First-principles data

crystal & symmetry & case & experimental value & theory & remark & average volume per atom [A^3/atom] \\
\hline
monoclinic Sr$_2$FeCuO$_4$ & C2/m & P = 4.5 GPa & - & SevenNet-l3i5 (machine-learned potential) & doubtful: it relaxed to a cell whose proportions differ from the given one's by over 8% & 14.2 \\
LaAu2Si2 & P4/nmm & - & LaAu2Si2 (I4/mmm): volume 19.15 Å³/atom (diffraction) & r2SCAN & - & 19.7 \\